Computed values

Within Boltzmann equation in PET-MAD, on a structure that the potential relaxed and DFT didn't, SnRh7Bi4AgSe11 (R3) (temperature: 300) is found to have a mean lattice thermal conductivity at 300 K by the Boltzmann equation in a learned potential of 3.71 W/(m K), a lattice thermal conductivity in its best direction at 300 K by the Boltzmann equation in a learned potential of 3.83 W/(m K), a lattice thermal conductivity in its worst direction at 300 K by the Boltzmann equation in a learned potential of 3.64 W/(m K), a ratio of the best direction's lattice thermal conductivity to the worst's at 300 K by the Boltzmann equation in a learned potential of 1.05, a mean lattice thermal conductivity with one isotope of each element at 300 K by the Boltzmann equation in a learned potential of 3.73 W/(m K) and a mean width of the phonons, as a share of their frequency, at 300 K by the Boltzmann equation in a learned potential of 0.69 %.
In6MoO12 (R-3) (temperature: 300) was studied in Boltzmann equation in PET-MAD, on a structure that the potential relaxed and DFT didn't, where its mean lattice thermal conductivity at 300 K by the Boltzmann equation in a learned potential equals 1.89 W/(m K), its lattice thermal conductivity in its best direction at 300 K by the Boltzmann equation in a learned potential equals 2.37 W/(m K), its lattice thermal conductivity in its worst direction at 300 K by the Boltzmann equation in a learned potential equals 1.65 W/(m K), its ratio of the best direction's lattice thermal conductivity to the worst's at 300 K by the Boltzmann equation in a learned potential equals 1.44, its mean lattice thermal conductivity with one isotope of each element at 300 K by the Boltzmann equation in a learned potential equals 1.89 W/(m K) and its mean width of the phonons, as a share of their frequency, at 300 K by the Boltzmann equation in a learned potential equals 6.90 %.
Within Boltzmann equation in PET-MAD, on a structure that the potential relaxed and DFT didn't, Hf2YRbN4 (R-3m) (temperature: 300) is found to have a mean lattice thermal conductivity at 300 K by the Boltzmann equation in a learned potential of 9.23 W/(m K), a lattice thermal conductivity in its best direction at 300 K by the Boltzmann equation in a learned potential of 11.45 W/(m K), a lattice thermal conductivity in its worst direction at 300 K by the Boltzmann equation in a learned potential of 4.80 W/(m K), a ratio of the best direction's lattice thermal conductivity to the worst's at 300 K by the Boltzmann equation in a learned potential of 2.38, a mean lattice thermal conductivity with one isotope of each element at 300 K by the Boltzmann equation in a learned potential of 9.34 W/(m K) and a mean width of the phonons, as a share of their frequency, at 300 K by the Boltzmann equation in a learned potential of 1.55 %.
ordered BeSe0.5S0.5 (P-4m2) (temperature: 300) was studied in Boltzmann equation in PET-MAD, on a structure that the potential relaxed and DFT didn't, where its mean lattice thermal conductivity at 300 K by the Boltzmann equation in a learned potential equals 84.84 W/(m K), its lattice thermal conductivity in its best direction at 300 K by the Boltzmann equation in a learned potential equals 92.14 W/(m K), its lattice thermal conductivity in its worst direction at 300 K by the Boltzmann equation in a learned potential equals 70.26 W/(m K), its ratio of the best direction's lattice thermal conductivity to the worst's at 300 K by the Boltzmann equation in a learned potential equals 1.31, its mean lattice thermal conductivity with one isotope of each element at 300 K by the Boltzmann equation in a learned potential equals 113.24 W/(m K) and its mean width of the phonons, as a share of their frequency, at 300 K by the Boltzmann equation in a learned potential equals 0.24 %.
Within Boltzmann equation in PET-MAD, on a structure that the potential relaxed and DFT didn't, Bi3InKP (Pnma) (temperature: 300) is found to have a mean lattice thermal conductivity at 300 K by the Boltzmann equation in a learned potential of 1.09 W/(m K), a lattice thermal conductivity in its best direction at 300 K by the Boltzmann equation in a learned potential of 2.12 W/(m K), a lattice thermal conductivity in its worst direction at 300 K by the Boltzmann equation in a learned potential of 0.55 W/(m K), a ratio of the best direction's lattice thermal conductivity to the worst's at 300 K by the Boltzmann equation in a learned potential of 3.84, a mean lattice thermal conductivity with one isotope of each element at 300 K by the Boltzmann equation in a learned potential of 1.10 W/(m K) and a mean width of the phonons, as a share of their frequency, at 300 K by the Boltzmann equation in a learned potential of 1.81 %.
Within Boltzmann equation in PET-MAD, on a structure that the potential relaxed and DFT didn't, BiCs2Sb (P212121) (temperature: 300) is found to have a mean lattice thermal conductivity at 300 K by the Boltzmann equation in a learned potential of 0.20 W/(m K), a lattice thermal conductivity in its best direction at 300 K by the Boltzmann equation in a learned potential of 0.29 W/(m K), a lattice thermal conductivity in its worst direction at 300 K by the Boltzmann equation in a learned potential of 0.15 W/(m K), a ratio of the best direction's lattice thermal conductivity to the worst's at 300 K by the Boltzmann equation in a learned potential of 1.98, a mean lattice thermal conductivity with one isotope of each element at 300 K by the Boltzmann equation in a learned potential of 0.20 W/(m K) and a mean width of the phonons, as a share of their frequency, at 300 K by the Boltzmann equation in a learned potential of 5.53 %.
NbMg2O2F3 (Pmn21) (temperature: 300) was studied in Boltzmann equation in PET-MAD, on a structure that the potential relaxed and DFT didn't, where its mean lattice thermal conductivity at 300 K by the Boltzmann equation in a learned potential equals 11.43 W/(m K), its lattice thermal conductivity in its best direction at 300 K by the Boltzmann equation in a learned potential equals 21.57 W/(m K), its lattice thermal conductivity in its worst direction at 300 K by the Boltzmann equation in a learned potential equals 2.60 W/(m K), its ratio of the best direction's lattice thermal conductivity to the worst's at 300 K by the Boltzmann equation in a learned potential equals 8.30, its mean lattice thermal conductivity with one isotope of each element at 300 K by the Boltzmann equation in a learned potential equals 11.53 W/(m K) and its mean width of the phonons, as a share of their frequency, at 300 K by the Boltzmann equation in a learned potential equals 1.19 %.
Within Boltzmann equation in PET-OMat, on a structure that the potential relaxed and DFT didn't, Cr3Ni2Cs2O12 (P213) (temperature: 300) is found to have a mean lattice thermal conductivity at 300 K by the Boltzmann equation in a learned potential of 1.01 W/(m K), a lattice thermal conductivity in its best direction at 300 K by the Boltzmann equation in a learned potential of 1.01 W/(m K), a lattice thermal conductivity in its worst direction at 300 K by the Boltzmann equation in a learned potential of 1.01 W/(m K), a ratio of the best direction's lattice thermal conductivity to the worst's at 300 K by the Boltzmann equation in a learned potential of 1.00, a mean lattice thermal conductivity with one isotope of each element at 300 K by the Boltzmann equation in a learned potential of 1.01 W/(m K) and a mean width of the phonons, as a share of their frequency, at 300 K by the Boltzmann equation in a learned potential of 3.94 %.
rock salt NiO (temperature: 300, grain: 20) was studied in Boltzmann equation in PET-OMat, on a structure that the potential relaxed and DFT didn't (remark: without scattering by spins), where its mean lattice thermal conductivity at 300 K by the Boltzmann equation in a learned potential equals 33.47 W/(m K), its lattice thermal conductivity in its best direction at 300 K by the Boltzmann equation in a learned potential equals 33.47 W/(m K), its lattice thermal conductivity in its worst direction at 300 K by the Boltzmann equation in a learned potential equals 33.47 W/(m K), its ratio of the best direction's lattice thermal conductivity to the worst's at 300 K by the Boltzmann equation in a learned potential equals 1.00, its mean lattice thermal conductivity with one isotope of each element at 300 K by the Boltzmann equation in a learned potential equals 34.27 W/(m K) and its lattice thermal conductivity along a at 300 K by the Boltzmann equation in a learned potential equals 33.47 W/(m K). When it is measured, the thermal conductivity is 30 W/(m K) (300 K) and the thermal conductivity is 0.37 W/(cm K) (single crystal, 310 K).
Within Boltzmann equation in PET-MAD, on a structure that the potential relaxed and DFT didn't, Cu2Na4O3 (Cmcm) (temperature: 300) is found to have a mean lattice thermal conductivity at 300 K by the Boltzmann equation in a learned potential of 3.70 W/(m K), a lattice thermal conductivity in its best direction at 300 K by the Boltzmann equation in a learned potential of 4.24 W/(m K), a lattice thermal conductivity in its worst direction at 300 K by the Boltzmann equation in a learned potential of 3.27 W/(m K), a ratio of the best direction's lattice thermal conductivity to the worst's at 300 K by the Boltzmann equation in a learned potential of 1.30, a mean lattice thermal conductivity with one isotope of each element at 300 K by the Boltzmann equation in a learned potential of 3.71 W/(m K) and a mean width of the phonons, as a share of their frequency, at 300 K by the Boltzmann equation in a learned potential of 3.07 %.
AlTlSiO4 (R3c) (temperature: 300) was studied in Boltzmann equation in PET-MAD, on a structure that the potential relaxed and DFT didn't, where its mean lattice thermal conductivity at 300 K by the Boltzmann equation in a learned potential equals 1.46 W/(m K), its lattice thermal conductivity in its best direction at 300 K by the Boltzmann equation in a learned potential equals 1.50 W/(m K), its lattice thermal conductivity in its worst direction at 300 K by the Boltzmann equation in a learned potential equals 1.40 W/(m K), its ratio of the best direction's lattice thermal conductivity to the worst's at 300 K by the Boltzmann equation in a learned potential equals 1.07, its mean lattice thermal conductivity with one isotope of each element at 300 K by the Boltzmann equation in a learned potential equals 1.47 W/(m K) and its mean width of the phonons, as a share of their frequency, at 300 K by the Boltzmann equation in a learned potential equals 3.99 %.
SnCaO3 (Pnma) (temperature: 300) was studied in Boltzmann equation in PET-MAD, on a structure that the potential relaxed and DFT didn't, where its mean lattice thermal conductivity at 300 K by the Boltzmann equation in a learned potential equals 6.90 W/(m K), its lattice thermal conductivity in its best direction at 300 K by the Boltzmann equation in a learned potential equals 7.61 W/(m K), its lattice thermal conductivity in its worst direction at 300 K by the Boltzmann equation in a learned potential equals 5.98 W/(m K), its ratio of the best direction's lattice thermal conductivity to the worst's at 300 K by the Boltzmann equation in a learned potential equals 1.27, its mean lattice thermal conductivity with one isotope of each element at 300 K by the Boltzmann equation in a learned potential equals 6.96 W/(m K) and its mean width of the phonons, as a share of their frequency, at 300 K by the Boltzmann equation in a learned potential equals 1.77 %. Experimentally, it has a thermal conductivity of 0.0333 W/(cm K) (ceramic, 338.6 K, sample density 5.08 g/cm3, water absorption 0.57%, longitudinal heat flow).
Within Boltzmann equation in PET-MAD, on a structure that the potential relaxed and DFT didn't, NiCo4TiHf4CaSb6 (P3m1) (temperature: 300) is found to have a mean lattice thermal conductivity at 300 K by the Boltzmann equation in a learned potential of 5.54 W/(m K), a lattice thermal conductivity in its best direction at 300 K by the Boltzmann equation in a learned potential of 7.01 W/(m K), a lattice thermal conductivity in its worst direction at 300 K by the Boltzmann equation in a learned potential of 2.60 W/(m K), a ratio of the best direction's lattice thermal conductivity to the worst's at 300 K by the Boltzmann equation in a learned potential of 2.69, a mean lattice thermal conductivity with one isotope of each element at 300 K by the Boltzmann equation in a learned potential of 5.59 W/(m K) and a mean width of the phonons, as a share of their frequency, at 300 K by the Boltzmann equation in a learned potential of 0.65 %.
B4AsP3 (P-43m) (temperature: 300) was studied in Boltzmann equation in PET-MAD, on a structure that the potential relaxed and DFT didn't, where its mean lattice thermal conductivity at 300 K by the Boltzmann equation in a learned potential equals 345.89 W/(m K), its lattice thermal conductivity in its best direction at 300 K by the Boltzmann equation in a learned potential equals 345.89 W/(m K), its lattice thermal conductivity in its worst direction at 300 K by the Boltzmann equation in a learned potential equals 345.89 W/(m K), its ratio of the best direction's lattice thermal conductivity to the worst's at 300 K by the Boltzmann equation in a learned potential equals 1.00, its mean lattice thermal conductivity with one isotope of each element at 300 K by the Boltzmann equation in a learned potential equals 362.82 W/(m K) and its mean width of the phonons, as a share of their frequency, at 300 K by the Boltzmann equation in a learned potential equals 0.15 %.
Within Boltzmann equation in PET-MAD, on a structure that the potential relaxed and DFT didn't, AlCuHf (F-43m) (temperature: 300) is found to have a mean lattice thermal conductivity at 300 K by the Boltzmann equation in a learned potential of 16.61 W/(m K), a lattice thermal conductivity in its best direction at 300 K by the Boltzmann equation in a learned potential of 16.61 W/(m K), a lattice thermal conductivity in its worst direction at 300 K by the Boltzmann equation in a learned potential of 16.61 W/(m K), a ratio of the best direction's lattice thermal conductivity to the worst's at 300 K by the Boltzmann equation in a learned potential of 1.00, a mean lattice thermal conductivity with one isotope of each element at 300 K by the Boltzmann equation in a learned potential of 17.28 W/(m K) and a mean width of the phonons, as a share of their frequency, at 300 K by the Boltzmann equation in a learned potential of 1.04 %.
Within Boltzmann equation in PET-MAD, on a structure that the potential relaxed and DFT didn't, Bi3Pd3Ti2Na (Cc) (temperature: 300) is found to have a mean lattice thermal conductivity at 300 K by the Boltzmann equation in a learned potential of 2.87 W/(m K), a lattice thermal conductivity in its best direction at 300 K by the Boltzmann equation in a learned potential of 3.16 W/(m K), a lattice thermal conductivity in its worst direction at 300 K by the Boltzmann equation in a learned potential of 2.70 W/(m K), a ratio of the best direction's lattice thermal conductivity to the worst's at 300 K by the Boltzmann equation in a learned potential of 1.17, a mean lattice thermal conductivity with one isotope of each element at 300 K by the Boltzmann equation in a learned potential of 2.88 W/(m K) and a mean width of the phonons, as a share of their frequency, at 300 K by the Boltzmann equation in a learned potential of 1.40 %.
Li3Zr4Ni4In3Pb (R3m) (temperature: 300) was studied in Boltzmann equation in PET-OMat, on a structure that the potential relaxed and DFT didn't, where its mean lattice thermal conductivity at 300 K by the Boltzmann equation in a learned potential equals 5.23 W/(m K), its lattice thermal conductivity in its best direction at 300 K by the Boltzmann equation in a learned potential equals 5.26 W/(m K), its lattice thermal conductivity in its worst direction at 300 K by the Boltzmann equation in a learned potential equals 5.21 W/(m K), its ratio of the best direction's lattice thermal conductivity to the worst's at 300 K by the Boltzmann equation in a learned potential equals 1.01, its mean lattice thermal conductivity with one isotope of each element at 300 K by the Boltzmann equation in a learned potential equals 5.44 W/(m K) and its mean width of the phonons, as a share of their frequency, at 300 K by the Boltzmann equation in a learned potential equals 0.72 %.
Within Boltzmann equation in PET-MAD, on a structure that the potential relaxed and DFT didn't, MoPbO4 (P21/c) (temperature: 300) is found to have a mean lattice thermal conductivity at 300 K by the Boltzmann equation in a learned potential of 0.64 W/(m K), a lattice thermal conductivity in its best direction at 300 K by the Boltzmann equation in a learned potential of 0.78 W/(m K), a lattice thermal conductivity in its worst direction at 300 K by the Boltzmann equation in a learned potential of 0.47 W/(m K), a ratio of the best direction's lattice thermal conductivity to the worst's at 300 K by the Boltzmann equation in a learned potential of 1.66, a mean lattice thermal conductivity with one isotope of each element at 300 K by the Boltzmann equation in a learned potential of 0.64 W/(m K) and a mean width of the phonons, as a share of their frequency, at 300 K by the Boltzmann equation in a learned potential of 7.91 %. In the lab, MoPbO4 (scheelite, I41/a) shows a thermal conductivity of 1.5 W/(m K) (single crystal, 298 K).
Be2Si5S12 (P-42m) (temperature: 300) was studied in Boltzmann equation in PET-MAD, on a structure that the potential relaxed and DFT didn't, where its mean lattice thermal conductivity at 300 K by the Boltzmann equation in a learned potential equals 6.34 W/(m K), its lattice thermal conductivity in its best direction at 300 K by the Boltzmann equation in a learned potential equals 10.73 W/(m K), its lattice thermal conductivity in its worst direction at 300 K by the Boltzmann equation in a learned potential equals 4.14 W/(m K), its ratio of the best direction's lattice thermal conductivity to the worst's at 300 K by the Boltzmann equation in a learned potential equals 2.59, its mean lattice thermal conductivity with one isotope of each element at 300 K by the Boltzmann equation in a learned potential equals 6.45 W/(m K) and its mean width of the phonons, as a share of their frequency, at 300 K by the Boltzmann equation in a learned potential equals 1.00 %.
Within Boltzmann equation in PET-MAD, on a structure that the potential relaxed and DFT didn't, AuCuNa2O4 (P2/m) (temperature: 300) is found to have a mean lattice thermal conductivity at 300 K by the Boltzmann equation in a learned potential of 10.87 W/(m K), a lattice thermal conductivity in its best direction at 300 K by the Boltzmann equation in a learned potential of 24.89 W/(m K), a lattice thermal conductivity in its worst direction at 300 K by the Boltzmann equation in a learned potential of 2.57 W/(m K), a ratio of the best direction's lattice thermal conductivity to the worst's at 300 K by the Boltzmann equation in a learned potential of 9.67, a mean lattice thermal conductivity with one isotope of each element at 300 K by the Boltzmann equation in a learned potential of 10.93 W/(m K) and a mean width of the phonons, as a share of their frequency, at 300 K by the Boltzmann equation in a learned potential of 2.76 %.
TmPO4 (I41/amd) (temperature: 300) was studied in Boltzmann equation in PET-OMat, on a structure that the potential relaxed and DFT didn't, where its mean lattice thermal conductivity at 300 K by the Boltzmann equation in a learned potential equals 12.61 W/(m K), its lattice thermal conductivity in its best direction at 300 K by the Boltzmann equation in a learned potential equals 17.16 W/(m K), its lattice thermal conductivity in its worst direction at 300 K by the Boltzmann equation in a learned potential equals 10.34 W/(m K), its ratio of the best direction's lattice thermal conductivity to the worst's at 300 K by the Boltzmann equation in a learned potential equals 1.66, its mean lattice thermal conductivity with one isotope of each element at 300 K by the Boltzmann equation in a learned potential equals 12.63 W/(m K) and its mean width of the phonons, as a share of their frequency, at 300 K by the Boltzmann equation in a learned potential equals 1.13 %.
CrLiO2 (R-3m) (temperature: 300) was studied in Boltzmann equation in PET-OMat, on a structure that the potential relaxed and DFT didn't, where its mean lattice thermal conductivity at 300 K by the Boltzmann equation in a learned potential equals 7.93 W/(m K), its lattice thermal conductivity in its best direction at 300 K by the Boltzmann equation in a learned potential equals 10.12 W/(m K), its lattice thermal conductivity in its worst direction at 300 K by the Boltzmann equation in a learned potential equals 3.54 W/(m K), its ratio of the best direction's lattice thermal conductivity to the worst's at 300 K by the Boltzmann equation in a learned potential equals 2.86, its mean lattice thermal conductivity with one isotope of each element at 300 K by the Boltzmann equation in a learned potential equals 8.01 W/(m K) and its mean width of the phonons, as a share of their frequency, at 300 K by the Boltzmann equation in a learned potential equals 4.35 %.
Al2MgSiAs4 (I-4) (temperature: 300) was studied in Boltzmann equation in PET-MAD, on a structure that the potential relaxed and DFT didn't, where its mean lattice thermal conductivity at 300 K by the Boltzmann equation in a learned potential equals 34.75 W/(m K), its lattice thermal conductivity in its best direction at 300 K by the Boltzmann equation in a learned potential equals 36.43 W/(m K), its lattice thermal conductivity in its worst direction at 300 K by the Boltzmann equation in a learned potential equals 31.40 W/(m K), its ratio of the best direction's lattice thermal conductivity to the worst's at 300 K by the Boltzmann equation in a learned potential equals 1.16, its mean lattice thermal conductivity with one isotope of each element at 300 K by the Boltzmann equation in a learned potential equals 35.01 W/(m K) and its mean width of the phonons, as a share of their frequency, at 300 K by the Boltzmann equation in a learned potential equals 0.39 %.
Within Boltzmann equation in PET-MAD, on a structure that the potential relaxed and DFT didn't, MgH2 (P42/mnm) (temperature: 300) is found to have a mean lattice thermal conductivity at 300 K by the Boltzmann equation in a learned potential of 36.54 W/(m K), a lattice thermal conductivity in its best direction at 300 K by the Boltzmann equation in a learned potential of 45.03 W/(m K), a lattice thermal conductivity in its worst direction at 300 K by the Boltzmann equation in a learned potential of 32.29 W/(m K), a ratio of the best direction's lattice thermal conductivity to the worst's at 300 K by the Boltzmann equation in a learned potential of 1.39, a mean lattice thermal conductivity with one isotope of each element at 300 K by the Boltzmann equation in a learned potential of 42.18 W/(m K) and a mean width of the phonons, as a share of their frequency, at 300 K by the Boltzmann equation in a learned potential of 1.01 %.